* chalcopyrite CuAlS2 (I-42d): the study of doping limits (r²SCAN+rVV10, against HSE06's band edges) p-type doping limit above the valence-band top -0.29 eV, n-type doping limit below the conduction-band bottom 1.47 eV
* trigonal Pt₈GeB₃ (P-3m1): r2SCAN net moment 0.00 μB/atom
* orthorhombic Na₂GeO₃ (sodium germanate) (Cmc2₁): PBEsol bulk modulus 56 GPa
* triclinic FeAsO₄ (ferric arsenate) (P-1): r²SCAN+U+rVV10 net moment 0.00 μB/atom
* monoclinic CaLu₂HfSe₆ (C2/m): r2SCAN volume 27.7 Å³/atom
* monoclinic Hf₂Ta₄Rh₅Ir₂Sb₇ (C2), (2 0 -1) facet: r2SCAN surface energy 1.69 J/m2
* monoclinic PaOI₃ (C2/m), (1 0 0) facet: r²SCAN+rVV10 surface energy 0.12 J/m2
* hexagonal RbB₄CN₃ (P-62m), neutral vacant nitrogen site, in the nitrogen-rich limit: r2SCAN defect formation energy 6.82 eV
* monoclinic NiRuP₆ (C2/m): r2SCAN bulk modulus 149 GPa
* tetragonal Na₂HfGeO₅ (P4/nmm): r²SCAN+rVV10 bulk modulus 91 GPa
* orthorhombic ScZr₂Co₃Sb₃ (Imm2): r2SCAN energy of formation -0.70 eV/atom
* KBi2OS2Cl (P4/nmm), (001) surface: r²SCAN+rVV10 ionization energy 5.24 eV
* tetragonal OsIr (P4/mmm): r2SCAN density 22.48 g/cm³, energy above competing phases 68 meV/atom, cohesive energy 7.57 eV/atom, states at Fermi level 0.78 per eV per atom
* tetragonal Ni₂GaBi (P4/nmm): r2SCAN volume 17.2 Å³/atom
* cubic Co₂FeGa (Fm-3m): r2SCAN volume 11.4 Å³/atom; vs measured: volume 11.80 Å³/atom (diffraction)
* orthorhombic BeSnAs₂ (Pna2₁): r2SCAN density 5.18 g/cm³, energy above competing phases 9 meV/atom, cohesive energy 3.43 eV/atom
* orthorhombic BeAlVO₄ (Pnma): r2SCAN largest atomic moment 1.42 μB, magnetisation 0.00 T
* trigonal Zn₂Sc₃In₅Sn₂O₁₈ (P3): r2SCAN net moment 0.00 μB/atom
* tetragonal W₅Mo₂Ge₂ (I4/mmm): r2SCAN density 14.94 g/cm³, cohesive energy 6.57 eV/atom, states at Fermi level 0.365 per eV per atom
* orthorhombic Ba₂TaSbP₂ (Pnma): r²SCAN+rVV10 calculated band gap 0.29 eV
* NbGa2Al (I-4m2), (112) surface: r2SCAN work function 4.27 eV
* orthorhombic TiTa₂Fe₂CoAs₃ (Imm2), (1 1 2) facet, spin-unpolarized: r2SCAN (remark: may be polar) surface energy 2.48 J/m2
* InTeCl (P213): HSE06 calculated band gap 2.24 eV
* trigonal HfAl₄Si₂C₆ (P-3m1): r2SCAN shear modulus 148 GPa, Young's modulus 353 GPa